When trigonal Zn8Mo3O14 (P3) (treated as non-magnetic) is calculated with r2SCAN meta-GGA, the atomic volume is 11.8 Å³ per atom.

We ran r2SCAN+rVV10 on HgGe2Bi2 (C2/m) and found that its formation enthalpy is 0.05 eV per atom.

When tetragonal ScTiSbO6 (P42nm) is calculated with r2SCAN+rVV10, the total magnetic moment per atom is 0.00 μ_B/atom.

We ran r2SCAN+rVV10 on SnIr2O6 (P42/mnm) and found that its formation enthalpy is -1.24 eV per atom.

We ran r2SCAN meta-GGA on triclinic Ba2WPN5 (P-1) and found that its formation enthalpy is -0.96 eV per atom.

We ran r2SCAN meta-GGA on orthorhombic Ba2HfIrO6 (Cmmm) and found that its ρ is 8.80 g/cc, its energy relative to the most stable decomposition products is 258 meV/atom and its E_coh is 5.96 eV per atom.

When orthorhombic Zn2HfGeW2O12 (Pnc2) is calculated with r2SCANh, the formation enthalpy is -2.34 eV per atom.

When tetragonal Ba2ThZr4N8 (I4mm) is calculated with HSE06 hybrid DFT, the calculated smallest valence-to-conduction band separation at the same k-point is 0.41 eV.

Experimentally, FeO2 (P1) has a volume of 14.21 Å³/atom (diffraction). When FeO2 (P42/mnm) is calculated with revTPSS, the atomic volume is 8.8 Å³ per atom.

We ran r2SCAN meta-GGA on rhombohedral Li4Pm2TlAl (R-3m) and found that its compression modulus is 45 GPa.

When triclinic Mn2Si3O8 (P-1) is calculated with HSE06 hybrid DFT, the calculated energy gap is 4.83 eV.

When rhombohedral Cu2FeGaRh2O7 (R3m) is calculated with r2SCAN+U, the formation enthalpy is -1.23 eV per atom.

When monoclinic CuMgCoO3 (P21/m) is calculated with r2SCAN+U, the total magnetic moment per atom is 0.00 μ_B/atom.

We ran r2SCAN+rVV10 on the (1-10) triclinic K5Ti6Te12 surface (P1) (remark: may be polar) and found that its specific surface energy is 0.16 J/m2.

Experiment gives SiI4 (Pa-3) a volume of 42.98 Å³/atom (diffraction). When cubic SiI4 (Pa-3) is calculated with r2SCAN meta-GGA, the atomic volume is 46.6 Å³ per atom.

When Mg3Cd2O5 (P21/m) is calculated with r2SCAN meta-GGA, the formation enthalpy is -2.23 eV per atom.